Computed values

We ran DFT-PBE on AgCu5Sn2 (Pm) and found that its volume is 16 Å³/atom.

When Ca3SiO (Imma) is calculated with DFT-r2SCAN, the volume is 21 Å³/atom. In experiments on Ca3SiO (Pnma), the volume is 20.98 Å³/atom (diffraction).

When ordered Sn0.25Si0.75 (P3m1) is calculated with DFT-PBEsol, the volume is 23 Å³/atom.

When LuMn4Al8 (I4/mmm) (under 2 GPa) is calculated with MACE-MPA-0 (machine-learned potential), the volume is 15 Å³/atom.